At the WC level, Hf2SiN4 in P-3m1 (on the lattice of Hf2CN4) shows an average DOS within approximately ±0.2 eV of the Fermi level of 0.109 states/eV per atom.
According to HSE12+SOC, HfIn3Nb2Ti6 in No. 65 (biaxial ε_∥ = -1.2%, (001) plane) has a calculated band-gap energy of 0.00 eV.
According to PBEsol+D3(BJ), CsKS in No. 131 has an electron effective mass m* of 0.36 m₀.
At the r²SCAN level, AgAl3Co2 in No. 123 shows a ΔE_f of -0.36 eV/atom.
According to LDA, GeS2 in No. 137 has a volume per atom of 20.7 Å^3/atom. Experimentally, GeS2 (I-42d) has a volume of 22.88 Å³/atom (diffraction).
At the HSE level, Cd3Ga2InS3Sb3 in No. 8 shows a volume per atom of 28.3 Å^3/atom.
At the r²SCAN level, In2O6ScY in No. 1 shows an electron effective mass m* of 0.37 m₀.
According to r²SCAN, Ir2Nb3Zr3 in No. 25 has a volume per atom of 18.3 Å^3/atom.
According to HSE, CaCl6LaNa in No. 143 has a calculated minimum vertical band gap of 6.127 eV.
At the r2SCAN+SOC level, ZrVAl2 in P4/mmm (on the lattice of TiVAl2) shows an average DOS within approximately ±0.2 eV of the Fermi level of 0.534 states/eV per atom and a mean Fermi speed of 4.528 10⁵ m/s.
According to r²SCAN, LiCa2La3Co3Cu3 in C2 has a ΔE_f of 0.10 eV/atom.
According to r²SCAN, ordered Sc0.25Al0.75N in No. 38 (biaxial ε_∥ = +2%, (010) plane) has a lowest zone-centre optic mode frequency (negative when imaginary) of 179.7 cm-1, a κ_l,avg (300 K) of 72.60 W m-1 K-1 and a mean phonon thermal conductivity κ_ph at 300 K, excluding phonon-isotope scattering of 72.65 W m-1 K-1.
According to r²SCAN, AuCa2Cu3 in No. 8 (with the lattice vectors of Ca2AuZn3) has a dimensionless electron–phonon coupling λ_el-ph of 0.264 and an electronic MFP λ_e (T = 300 K) of 12.96 nm.
At the GGA-PBEsol level, Ga5InPSb5 in No. 25 (remark: without LO-TO splitting) shows an ω_max(Γ) of 300 cm-1.
At the optPBE-vdW level, CGa2Ti6 in No. 123 shows a ΔE_f of -0.49 eV/atom.
At the mBJ level, Li3O4Ta in No. 12 (biaxial ε_∥ = -1%, (001) plane) shows a calculated minimum vertical band gap of 3.886 eV. Measurements on unstrained Li3O4Ta (alloy, Fm-3m) find a smallest direct gap of 4.95 eV (diffuse reflectance).
According to HSE, LiRbTe in No. 129 has a volume per atom of 32.4 Å^3/atom.
According to r2SCAN+rVV10, Ir3Sn2Pb in R32 has a ΔE_f of -0.10 eV/atom.
According to SevenNet-0 (machine-learned potential), FeZn2 in No. 63 (remark: doubtful: it relaxed to a cell whose proportions differ from the given one's by over 8%; without LO-TO splitting) has an ω_max(Γ) of 224 cm-1.
According to GGA-PBEsol, AlCuPt2 in No. 225 has a volume per atom of 13.6 Å^3/atom.
According to LDA, MoN4Ta2W in No. 25 has an average DOS within approximately ±0.2 eV of the Fermi level of 0.384 states/eV per atom.
According to MS2, Ga4InIrY in No. 123 (remark: doubtful: it includes the strain energy of another functional's geometry) has a ΔE_f of -0.57 eV/atom.
According to PET-OMat-S (machine-learned potential), zinc blende BeS (biaxial ε_∥ = -2%, (110) plane) has a κ_l,avg (300 K) of 200.4 W m-1 K-1 and a mean phonon thermal conductivity κ_ph at 300 K, excluding phonon-isotope scattering of 220.6 W m-1 K-1.
According to WC, Bi2Rb in No. 227 has a volume per atom of 36.2 Å^3/atom.
At the PBEsol+SOC level, O6ScV3 in No. 146 shows an average DOS within approximately ±0.2 eV of the Fermi level of 0.709 states/eV per atom, a largest single-site spin moment (m_max) of 1.879 μ_B and a maximum absolute local orbital moment of 0.045 μ_B.
According to GGA-PBEsol, Cd2InKSe4 in No. 121 (biaxial ε_∥ = +2%, (001) plane) (remark: doubtful: it relaxed to a cell whose proportions differ from the given one's by over 8%; without LO-TO splitting) has an ω_max(Γ) of 215 cm-1.
According to HSE, Ba2O8Sn3 in No. 12 has a calculated minimum vertical band gap of 4.442 eV.
At the GGA-PBEsol level, HgSSeZn in No. 9 (remark: doubtful: the gap is so narrow that the bands may be inverted) shows an electron effective mass m* of 0.03 m₀.
According to optB88-vdW, NiPd2Zn in No. 225 has a ΔE_f of -0.28 eV/atom.
At the HSE06+D3(BJ) level, HSbSi in No. 160 (remark: doubtful: it includes the strain energy of another functional's geometry) shows a ΔE_f of 0.21 eV/atom.
According to HSE06+D3, AlH2I5 in No. 1 has a calculated minimum vertical band gap of 4.650 eV.
At the BEEF-vdW level, PdCo2Sn4 in R-3m shows a volume per atom of 19.8 Å^3/atom.